Computed values

WAlO$_4$ (Cmmm, No. 65), -0.75% uniaxial strain along [010]
functional: r²SCAN
longest distance from Al to its first shell of neighbours: 1.899 Å
mean transverse strain: 0.164 %

MgHgBeS3 (P3m1)
functional: GGA-PBEsol
elastic constant C13: 47.78 GPa
elastic constant C33: 132.2 GPa
elastic constant C44: 18.19 GPa
Poisson's ratio (Hill average): 0.361
longitudinal speed of sound in a polycrystal: 4.548 km/s
transverse speed of sound in a polycrystal: 2.121 km/s

Ca$_3$ZnO (Pm$\bar{3}$m, No. 221), +2% biaxial strain in the (110) plane, other dimensions held
functional: BEEF-vdW
density of states within about 0.2 eV of the Fermi level: 0.613 states/eV per atom
energy relative to the unstrained cell: 5.555 meV/atom
mean in-plane stress, positive in tension: 1.961 GPa

RhPd7 (Fm-3m)
functional: SG4
density of states within about 0.2 eV of the Fermi level: 1.938 states/eV per atom
shear modulus (Hill average): 68.44 GPa
Young's modulus (Hill average): 185.7 GPa
elastic constant C11: 270.2 GPa
elastic constant C12: 189.4 GPa
elastic constant C44: 97.42 GPa

Sb$_2$S$_2$Se (Immm, No. 71)
functional: PBE0
remark: doubtful
calculated smallest direct gap: 0.864 eV
median energy of the optical transitions: 2.837 eV
experiment: Sb2S2Se (alloy, Pnma): band gap = 1.42 eV (film, optical transmission)

SrHOI (C2/m, No. 12)
functional: GGA-PBEsol
remark: without LO-TO splitting
top optical phonon: 3631 cm-1

LuNiC$_2$ (P4/nmm, No. 129)
functional: GGA-PBEsol
density of states within about 0.2 eV of the Fermi level: 0.417 states/eV per atom
shear modulus (Hill average): 106.4 GPa
Young's modulus (Hill average): 270.3 GPa
elastic constant C11: 317.5 GPa
elastic constant C12: 151.1 GPa
elastic constant C13: 104.8 GPa

InAl$_3$BN$_5$ (Cm, No. 8)
functional: SCAN
remark: doubtful: it includes the strain energy of another functional's geometry
energy of formation: -1.1 eV/atom